RuFe2Co in #123 by MACE-MPA-0 (machine-learned potential) => K_0 194 GPa
BaAl2ZrO6 in #155 by hybrid DFT (HSE06) => calculated direct band gap 4.596 eV
Ta3S4 in #176 by SevenNet-l3i5 (machine-learned potential) => K_0 92 GPa
KCo2In9 in P6/mmm, -3% biaxial strain in the (10-10) plane by DFT-PBEsol => volume 21.9 Å³ per atom; vs measured: unstrained KCo2In9 (P6/mmm): volume 23.63 Å³/atom (293 K, diffraction)
TlAlSSe in #160, +2.25% equibiaxial strain in (0001) by DFT (r2SCAN) => elastic strain energy 8.205 meV atom⁻¹, average in-plane normal stress (+ tensile, − compressive) 2.589 GPa
Li2PbTeO6 in #146 by revTPSS => CBM effective mass 0.44 m_0
CaZnBiF in #187, at 6 GPa by DFT (LDA) => density of electronic states g(E) within roughly 0.2 eV on either side of the Fermi level 0.062 states/eV per atom
BaFe2ZrO6 in #123 by revPBE => magnetic moment 0.52 μ_B/atom